Simulation summary

PET-OMat-S (machine-learned potential) gives CMoN4Ti4 (R3m, #160) (remark: without LO-TO splitting) a highest phonon wavenumber at q = 0 (without LO–TO splitting) of 657 cm^-1.

PBE predicts that Al2AsSb (R3m, #160) (+0.8% (0001) biaxial strain) (remark: without LO-TO splitting) has a highest phonon wavenumber at q = 0 (without LO–TO splitting) of 343 cm^-1.

PET-OMat-S (machine-learned potential) predicts that EuGa2S2Se2 (Pm, #6) (remark: without LO-TO splitting) has a highest phonon wavenumber at q = 0 (without LO–TO splitting) of 355 cm^-1.

SevenNet-0 (machine-learned potential) predicts that Mg3SSeTe (P3m1, #156) (remark: without LO-TO splitting) has a highest phonon wavenumber at q = 0 (without LO–TO splitting) of 338 cm^-1.

PBE+D3(BJ) gives zinc-blende indium monoarsenide (F-43m, #216) (sheared by +4.5% between the [001] and [110] axes) (remark: without LO-TO splitting) a highest phonon wavenumber at q = 0 (without LO–TO splitting) of 214 cm^-1. Experiment gives unstrained InAs (zinc blende, F-43m) a highest zone-centre phonon of 217.3 cm⁻¹ (300 K, Raman).

optB88-vdW gives c-elemental silicon (remark: without LO-TO splitting) a highest phonon wavenumber at q = 0 (without LO–TO splitting) of 499 cm^-1. Measurements on Si (Fd-3m) find a highest zone-centre phonon of 521 cm⁻¹ (at room temperature, by Raman spectroscopy).

PET-OMat-S (machine-learned potential) predicts that CGe4Si4Sn (R3m, #160) (remark: without LO-TO splitting) has a highest phonon wavenumber at q = 0 (without LO–TO splitting) of 717 cm^-1.

SevenNet-l3i5 (machine-learned potential) predicts that GaMo3SnZr3 (R3, #146) (remark: without LO-TO splitting) has a highest phonon wavenumber at q = 0 (without LO–TO splitting) of 254 cm^-1.

CHGNet 0.3.0 (machine-learned potential) predicts that Ba2MoO6Ti (Fm-3m, #225) (remark: without LO-TO splitting) has a highest phonon wavenumber at q = 0 (without LO–TO splitting) of 676 cm^-1.

PET-OMat-S (machine-learned potential) predicts that magnesium monoxide (P42/mnm, #136) (remark: without LO-TO splitting) has a highest phonon wavenumber at q = 0 (without LO–TO splitting) of 596 cm^-1. When MgO (rocksalt, Fm-3m) is measured, the highest zone-centre phonon is 396.5 cm⁻¹ (single crystal, 295 K, infrared reflectance).

PBEsol predicts that fluorite-type Al2Cu (remark: without LO-TO splitting) has a highest phonon wavenumber at q = 0 (without LO–TO splitting) of 288 cm^-1.

SevenNet-l3i5 (machine-learned potential) gives Ge5NiPt4 (P3m1, #156) (remark: without LO-TO splitting) a highest phonon wavenumber at q = 0 (without LO–TO splitting) of 231 cm^-1.